Computed values

| formula | space group | case | lab value | method | remark | result |
|---|---|---|---|---|---|---|
| C3Zn2 | C2/m | - | - | PET-OMat-S (machine-learned potential) | doubtful | elastic Debye temperature θ_D 417.0 K |
| As2BiSbSc4 | R-3m | 2/2 SL | - | r2SCAN | - | calculated E_g 0.00 eV |
| Ti | P6/mmm | - | Ti (P63/mmc): volume = 17.64 Å³/atom (diffraction) | PET-OMAD-S (machine-learned potential) | - | mean atomic volume 16.5 Å³ per atom |
| GeZr | Pnma | - | - | r2SCAN | - | E_f -0.88 eV atom⁻¹ |
| Cs5KSb2 | P-6m2 | - | - | HSE06 | - | calculated E_g 0.51 eV |
| LaCoGa2Bi | P4/mmm | - | - | vdW-DF | - | bulk modulus B 52 GPa |
| β-cristobalite-type GeO2 | I-42d | - | - | r2SCAN | - | conduction-band effective mass 0.48 m_e |
| HfSeTeZr | Pm | 1/1 SL | - | PBEsol | - | mean atomic volume 21.6 Å³ per atom |
| FeMnNi4Si2 | P4/mmm | - | - | MACE-MPA-0 (machine-learned potential) | - | G_Hill 69.23 GPa; Young's modulus (Voigt–Reuss–Hill average) 184.5 GPa; C11 214.5 GPa; C12 147.0 GPa; C13 170.4 GPa; C33 279.6 GPa |
| FPSrZn | P4/nmm | - | - | DD-r²SCANH | - | calculated E_g 1.99 eV |
| Ag2MgSnTe4 | P-42m | - | - | PBEsol | - | mean atomic volume 32.6 Å³ per atom |
| MnO2S2Sr2Zn | P3m1 | - | - | r2SCAN | - | unit-cell parameter a 3.951 Å; c-axis length 11.66 Å; density 4.126 g/cc; mean distance to the closest neighbouring atom 2.170 Å; mean nearest-neighbour (NN) distance of sulfur for a coordination number of 3 2.449 Å |